DFT results

GaSiO3 (P-31m) / HSE06 hybrid DFT / calculated min. direct gap: 5.409 eV
tetragonal ZnTa<sub>2</sub>O<sub>6</sub> (P4<sub>2</sub>/mnm, tetragonal), (001) facet, 18.3 Å thick film / DFT (PBEsol) / calculated min. direct gap: 2.395 eV [experimental value: bulk ZnTa2O6 (Pbcn): band gap = 4.36 eV]
monoclinic Na<sub>2</sub>HSI (P2<sub>1</sub>/m, monoclinic), Cl atom occupying a S lattice site (ClS), 1-in-8 replacement / DFT-LDA / total spin magnetic moment of the cell: 1.002 μ_B
CaF2-type PtAl<sub>2</sub>, Cd atom occupying a Pt lattice site (CdPt), 1-in-16 replacement / DFT-LDA (remark: doubtful: it includes the strain energy of another functional's geometry) / substitutional energy: 2.86 eV
tetragonal PtNi<sub>2</sub>CuAl<sub>4</sub> (P4mm, tetragonal) / HSE06 hybrid DFT / calculated E<sub>gap</sub>: 0.00 eV
monoclinic Cu<sub>2</sub>CdSiSe<sub>3</sub>Te (Cm, monoclinic), (010) facet, 8.2 Å thick film / HSEsol / calculated min. direct gap: 2.229 eV
SrTa2Nb2O6 (P4/mmm) / PBEsol+DMFT / max. long-lived d moment (PM state): 0.000 μ_B / largest instantaneous d-shell magnetic moment: 1.538 μ_B
monoclinic Rb<sub>5</sub>Cl<sub>4</sub>I (C2/m, monoclinic), (010) facet, 9.4 Å thick film / DFT (PBEsol) / surface energy σ: 0.21 J/m²
CsCaSbBr6 (P312), (11-20) surface, 14.7 Å film / HSE06 hybrid DFT / VBM depth below vacuum: 6.99 eV
orthorhombic ScGaAlN<sub>3</sub> (Cmc2<sub>1</sub>, orthorhombic), neutral vacancy on the N sublattice (VN) (next to 2 Al and 2 Ga), 24-site supercell, all Δμ = 0 relative to the elemental phases / DFT (PBEsol) / formation energy: 4.18 eV
Al (P4132), (001) surface, 6.9 Å film / r²SCAN+D4 / E<sub>vac</sub> − E<sub>F</sub>: 4.19 eV [experimental value: Al (fcc, Fm-3m): work function = 4.41 eV ((001) face)]
Tl₂RuCl₂Br₄(110) surface (C2/m), 11.3 Å thick / HSE06 hybrid DFT / VBM depth below vacuum: 6.77 eV
trigonal TaSn<sub>2</sub>SSe<sub>5</sub> (P3m1, trigonal), Sb atom occupying a Sn lattice site (SbSn) (next to 6 Se), 1-in-8 replacement / HSE06+D3(BJ) / DOS within ~0.4 eV of E<sub>F</sub>: 0.237 states/eV per atom
tetragonal Ba<sub>2</sub>SrFeO<sub>6</sub> (I4/m, tetragonal), (100) facet, 8.8 Å thick film / HSE06 hybrid DFT / maximum local spin moment: 2.821 μ_B
monoclinic Mg<sub>7</sub>HgS<sub>2</sub>Te<sub>6</sub> (Pm, monoclinic) / DFT (PBEsol) / E<sub>f</sub>: -0.83 eV atom⁻¹
Sn7Si9 (Cm), neutral Si vacancy (site 4 of 9), 48-atom cell / HSEsol (remark: doubtful: the moment doesn't fit the electron count, so bands are partly filled on this k-mesh) / calculated gap between the highest occupied and lowest unoccupied levels: 0.000 eV / total spin magnetic moment of the cell: 1 μ_B / maximum local spin moment: 0.117 μ_B
monoclinic Cu<sub>4</sub>ZnCdSn<sub>2</sub>S<sub>8</sub> (C2, monoclinic) / r2SCAN meta-GGA / hole conductivity effective mass (directional harmonic mean): 0.310 m0 / mixing enthalpy with respect to I-4 Cu<sub>2</sub>ZnSnS<sub>4</sub> and I-4 Cu<sub>2</sub>CdSnS<sub>4</sub>: 4.318 meV/atom
tetragonal FeSi<sub>2</sub> (P4<sub>2</sub>/mnm, tetragonal) / SCAN / mean atomic volume: 14.4 Å³ per atom [experimental value: FeSi2 (P4/mmm): volume = 12.88 Å³/atom (diffraction)]
Sc5Si2Sb (Fmmm), Zr substituting for Sc (4-fold site), 1 in 20 / r²SCAN+SOC (remark: doubtful: it includes the strain energy of another functional's geometry) / substitutional energy: 0.00 eV
tetragonal Pt<sub>2</sub>SeS (P4/mmm, tetragonal) / WC / DOS within ~0.4 eV of E<sub>F</sub>: 0.508 states/eV per atom
monoclinic Rb<sub>2</sub>TeBr<sub>2</sub>Cl<sub>2</sub>I<sub>2</sub> (C2/m, monoclinic) / AM05 (remark: doubtful: it includes the strain energy of another functional's geometry) / E<sub>f</sub>: -1.07 eV atom⁻¹
hexagonal La<sub>2</sub>Pt<sub>3</sub>Sn (P6<sub>3</sub>/mmc, hexagonal), In atom occupying a Sn lattice site (InSn), 1-in-6 replacement / r2SCAN meta-GGA / substitutional energy: 0.46 eV
HfV3In2C2 (P3m1), (11-20) surface, 6.1 Å film / PET-MAD-S 1.6 (machine-learned potential) / surface energy σ: 2.20 J/m²
Cd3Hg2S2Te3 (R3m), (11-20) surface, 6.6 Å film / r2SCAN meta-GGA / mean NN distance: 2.642 Å / film thickness (nucleus to nucleus): 5.115 Å / minimum nearest-neighbour distance: 2.468 Å
Sc6Bi2SbSe3 (C2/m) / HSE06 hybrid DFT / aggregate shear-wave velocity V<sub>S</sub>: 2.722 km/s / Debye characteristic temperature from elastic data: 315.9 K
monoclinic AlInB<sub>4</sub>SbAs<sub>5</sub> (Cm, monoclinic) / BEEF-vdW / calculated E<sub>gap</sub>: 0.00 eV
tetragonal Mn<sub>2</sub>CrGeN (I4/mcm, tetragonal) / DFT (PBEsol) (remark: doubtful) / aggregate shear-wave velocity V<sub>S</sub>: 3.913 km/s / Debye characteristic temperature from elastic data: 591.7 K
hexagonal Zr<sub>4</sub>RuAlC<sub>2</sub> (P-6m2, hexagonal), (11-20) facet, 6.5 Å thick film / r2SCAN meta-GGA / mean NN distance: 2.274 Å / film thickness (nucleus to nucleus): 4.938 Å / minimum nearest-neighbour distance: 2.135 Å
tetragonal V<sub>6</sub>Ga<sub>2</sub>C (I4/mmm, tetragonal), (101) facet, 8.8 Å thick film / SG4 / DOS within ~0.2 eV of E<sub>F</sub>: 0.874 states/eV per atom
rhombohedral CdRhF<sub>6</sub> (R-3, rhombohedral), neutral Rh self-interstitial (Rh<sub>i</sub>), 32-site supercell, all Δμ = 0 relative to the elemental phases / r²SCAN+rVV10 / formation energy: -0.43 eV
Mg3Nb6O11 (P-3m1), Sr substituting for Mg (4-fold site), 1 in 6 / HSE06 hybrid DFT (remark: doubtful: it includes the strain energy of another functional's geometry) / substitutional energy: 0.63 eV
rhombohedral SrCa<sub>2</sub>Zn<sub>9</sub> (R-3m, rhombohedral) / HSE06 hybrid DFT / mean atomic volume: 19.9 Å³ per atom